{"formula": "ZrGeO4", "sg": "Cmmm", "case": "-3% biaxial strain in the (001) plane", "xc": "GGA-PBEsol", "remark": "without LO-TO splitting", "highest Γ-point phonon frequency [1/cm]": 839, "measured": "unstrained ZrGeO4 (I41/a): highest zone-centre phonon 802 cm⁻¹ (powder, Raman spectroscopy)"}
{"formula": "tetragonal SrCuPb", "sg": "I4_1md, #109", "xc": "HSE", "ΔHf [eV atom⁻¹]": -0.33}
{"formula": "CsZnAgSe2", "sg": "Cmme", "xc": "GGA-PBEsol", "electron effective mass m* [m0]": 0.25}
{"formula": "monoclinic Ag2ZnSnS3Se", "sg": "Cm, #8", "xc": "HSE", "electron effective mass m* [m0]": 0.16}
{"formula": "tetragonal Al4NP2Sb", "sg": "P-4m2, #115", "case": "+0.8% (110) biaxial strain", "xc": "GGA-PBEsol", "V/N [Å³/atom]": 19.1}
{"formula": "monoclinic ZrNbTi2Si4", "sg": "Pm, #6", "xc": "r²SCAN", "ρ(300 K) [μΩ-cm]": 34.9}
{"formula": "BaSr3O4", "sg": "Pm-3m", "case": "-2% biaxial strain in the (001) plane", "xc": "rigid-ion Morse (force field)", "V/N [Å³/atom]": 17.4}
{"formula": "chalcopyrite MgSnAs2", "sg": "I-42d, #122", "xc": "MS1", "ΔHf [eV atom⁻¹]": -0.36}
{"formula": "Ag2Ga2SSe3", "sg": "C2", "xc": "PET-OMAD-S (machine-learned potential)", "V/N [Å³/atom]": 23.4}
{"formula": "rhombohedral ZnTiF6", "sg": "R-3, #148", "xc": "HSEsol", "calculated bandgap [eV]": 6.41}
{"formula": "Lu3ScTe3O4", "sg": "Amm2", "xc": "GGA-PBEsol", "ΔHf [eV atom⁻¹]": -2.52}
{"formula": "RhAu", "sg": "I41/amd", "case": "on the lattice of RhPt", "xc": "HISS", "calculated bandgap [eV]": 0.00}
{"formula": "RuCuAl4", "sg": "P4/mcc", "xc": "HSE", "remark": "doubtful", "calculated bandgap [eV]": 0.00}
{"formula": "trigonal Li2HfCl6", "sg": "P-31m, #162", "xc": "HSE06+D3", "calculated direct band gap [eV]": 5.677}
{"formula": "monoclinic HfNb4", "sg": "C2/m, #12", "xc": "HSE", "V/N [Å³/atom]": 18.7}
{"formula": "wolframite-type MgMoO4", "case": "at a pressure of 6 GPa", "xc": "DD-RSH-CAM", "calculated bandgap [eV]": 5.12, "measured": "MgMoO4 (C2/m) at ambient pressure: band gap 4.97 eV (single crystal, optical absorption edge)"}
{"formula": "orthorhombic YAlO3", "sg": "Pnma, #62", "case": "at a pressure of 6 GPa", "xc": "r²SCAN", "remark": "without LO-TO splitting", "highest Γ-point phonon frequency [1/cm]": 769}
{"formula": "BeZn2Se3", "sg": "P3m1", "case": "on the lattice of BeZn2S3", "xc": "r²SCAN", "avg. NN distance rNN [Å]": 2.226, "⟨d⟩ from the Se site to its 4 NNs [Å]": 2.267}
{"formula": "rhombohedral Pb4SSeTe2", "sg": "R3m, #160", "xc": "GGA-PBEsol", "c13 [GPa]": 39.10, "c33 [GPa]": 70.53, "c44 [GPa]": 46.88, "Poisson's ratio from the Hill-averaged bulk and shear moduli": 0.260, "polycrystalline longitudinal elastic wave velocity vl [km s⁻¹]": 3.274, "transverse elastic wave velocity in the polycrystal [km s⁻¹]": 1.865}
{"formula": "monoclinic WMoGeSi3", "sg": "Cm, #8", "xc": "LDA", "remark": "doubtful: it includes the strain energy of another functional's geometry", "ΔHf [eV atom⁻¹]": -0.40}
{"formula": "tetragonal Zn2SnSe4", "sg": "I-42m, #121", "xc": "LDA", "compression modulus [GPa]": 41}
{"formula": "Ir4S3OCl4", "sg": "P3m1", "xc": "r2SCAN+D3(BJ)", "V/N [Å³/atom]": 18.6}
{"formula": "trigonal InAl3P3As", "sg": "P3m1, #156", "xc": "r²SCAN", "total (electronic + ionic) dielectric constant": 10.3}
{"formula": "cubic BeO", "sg": "F-43m, #216", "case": "-3% (001) biaxial strain", "xc": "r²SCAN", "lowest ω_opt(Γ) (< 0 if imaginary) [1/cm]": 737.4, "average lattice thermal conductivity at 300 K [W/(m K)]": 499.3, "κL (⊥ c, 300 K) [W/(m K)]": 505.2, "κL,c(300 K) [W/(m K)]": 487.5, "Tr(κL)/3 at 300 K with zero isotopic mass variance [W/(m K)]": 513.2, "measured": "unstrained BeO (P63mc): thermal conductivity 270 W/(m K) (ceramic, 323 K, 99.5% BeO); unstrained BeO (bromellite, P63mc): thermal conductivity 370 W/(m K) (in the basal plane); unstrained BeO (wurtzite, P63mc): thermal conductivity 250 W/(m K) (ceramic)"}
{"formula": "tetragonal TaRh2Al", "sg": "P4/mmm, #123", "xc": "r²SCAN", "c13 [GPa]": 168.9, "c33 [GPa]": 368.0, "c44 [GPa]": 133.1, "Poisson's ratio from the Hill-averaged bulk and shear moduli": 0.289, "polycrystalline longitudinal elastic wave velocity vl [km s⁻¹]": 5.737, "transverse elastic wave velocity in the polycrystal [km s⁻¹]": 3.126}
{"formula": "monoclinic ordered Mg0.6Zn0.4O", "sg": "C2/m, #12", "xc": "r²SCAN", "ΔHf [eV atom⁻¹]": -2.40}
{"formula": "hcp Fe", "sg": "P63/mmc", "case": "+1.5% biaxial strain in the (11-20) plane, other dimensions held", "xc": "LDA", "lowest ω_opt(Γ) (< 0 if imaginary) [1/cm]": 241.9}
{"formula": "4H-SnS2", "sg": "P63mc", "xc": "r2SCAN+rVV10", "V/N [Å³/atom]": 23.0}
{"formula": "hexagonal CaI2", "sg": "P-62m, #189", "xc": "HSE", "calculated direct band gap [eV]": 4.017}
{"formula": "GaGeTe", "sg": "C2/m", "case": "+2.25% uniaxial strain along [100]", "xc": "r2SCAN+rVV10", "V/N [Å³/atom]": 28.0}
{"formula": "cubic La4InAgS8", "sg": "F-43m, #216", "xc": "PET-OMAD-S (machine-learned potential)", "ΔHf [eV atom⁻¹]": -1.47}
{"formula": "rhombohedral CuGaS2", "sg": "R-3m, #166", "xc": "MACE-MPA-0 (machine-learned potential)", "Hill-averaged shear modulus GH [GPa]": 19.96, "Hill-averaged Young's modulus [GPa]": 54.75, "c11 [GPa]": 93.73, "c12 [GPa]": 38.87, "c13 [GPa]": 43.70, "c33 [GPa]": 257.6}